DFT results

r²SCAN predicts that Nb4Ta5Ti in C2/m has an ω_p of 5.55 eV, an RMS Fermi velocity of 3.83 ×10⁵ m/s, a resistivity–mean free path product (ρλ) of 6.76 ×10⁻¹⁶ Ω m², a minimum plasma frequency of 5.29 eV, an ω_p,max of 5.70 eV and a best-axis ρλ of 6.38 ×10⁻¹⁶ Ω m².

r²SCAN gives B2Rh5Sc2Ti in P4/mbm (remark: metallic, and in good metals electrons carry most of the heat) a B/G of 2.01, a speed of longitudinal sound waves of 6.53 km s⁻¹, a S-wave velocity V_S of 3.57 km s⁻¹, an average sound velocity of 3.98 km s⁻¹, a Debye temperature of 499 K and a lower limit of lattice thermal conductivity of 1.3 W/(m·K).

r²SCAN predicts that EuPb in P4/mmm has an ω_p of 4.27 eV, an RMS Fermi velocity of 7.36 ×10⁵ m/s, a resistivity–mean free path product (ρλ) of 21.4 ×10⁻¹⁶ Ω m², a minimum plasma frequency of 1.40 eV, an ω_p,max of 5.13 eV and a best-axis ρλ of 15.1 ×10⁻¹⁶ Ω m².

r²SCAN predicts that CuGaNb in P21/m has a spectral reflectance R(λ) at 450 nm of 52 %, a spectral reflectance R(λ) at 550 nm of 51 %, a spectral reflectance R(λ) at 633 nm of 52 % and a spectral reflectance R(λ) at 650 nm of 52 %.

r2SCAN shifted to the HSE06 gap gives F9K3Na2Ti in P-3m1 an optical absorption edge at 1 μm⁻¹ (direct transitions only) of 5.27 eV, a calculated excess of the optical onset over the energy gap of 0.64 eV, an optical absorption edge at 10 μm⁻¹ (direct transitions only) of 7.65 eV, an α at 589 nm (direct transitions only) of 0.00 per μm and an ideal PCE at 0.5 μm absorber thickness (direct transitions only) of 0.0 %.

r2SCAN+rVV10 predicts that Te2Y3Zn in Immm has a Te 5p electron count per atom (filled states) of 4.5 and an occupied Te 5p band centre relative to E_F of -3.85 eV.

r2SCAN+U gives Ba2CsI8Np in P2/m a spontaneous magnetization of 0.072 T.

r2SCAN+rVV10 predicts that Br3F5Pu3 in P-62m has an E_f of -3.19 eV/atom.

r²SCAN predicts that Au3PdZn in P-1 has a Pd 4d electron count per atom (filled states) of 9.5, an occupied Pd 4d band centre relative to E_F of -2.50 eV, an Au 5d electron count per atom (filled states) of 9.8, an occupied Au 5d band centre relative to E_F of -4.57 eV, a Zn 3d electron count per atom (filled states) of 10 and an occupied Zn 3d band centre relative to E_F of -7.61 eV.

r²SCAN predicts that Mg2NbPd9 in P4/mmm has a density of states at the Fermi level of 0.64 per eV per atom.

As measured, CaO4S (Cmcm) has a transverse speed of sound of 3.145 km/s (295 K, Voigt-Reuss-Hill average of measured elastic constants). As measured, CaO4S (anhydrite, Cmcm) has a longitudinal speed of sound of 5.64 km/s (isotropic polycrystal average). r²SCAN gives monazite-type CaO4S a B/G of 2.03, a speed of longitudinal sound waves of 6.31 km s⁻¹, a S-wave velocity V_S of 3.44 km s⁻¹, an average sound velocity of 3.84 km s⁻¹, a Debye temperature of 501 K and a lower limit of lattice thermal conductivity of 1.4 W/(m·K).

r2SCAN+U+rVV10 gives VO2Te in C2/m a magnitude of m_s(V) with SOC of 0.92 μ_B and a total m_s (with SOC) of 1.09 μB per formula unit.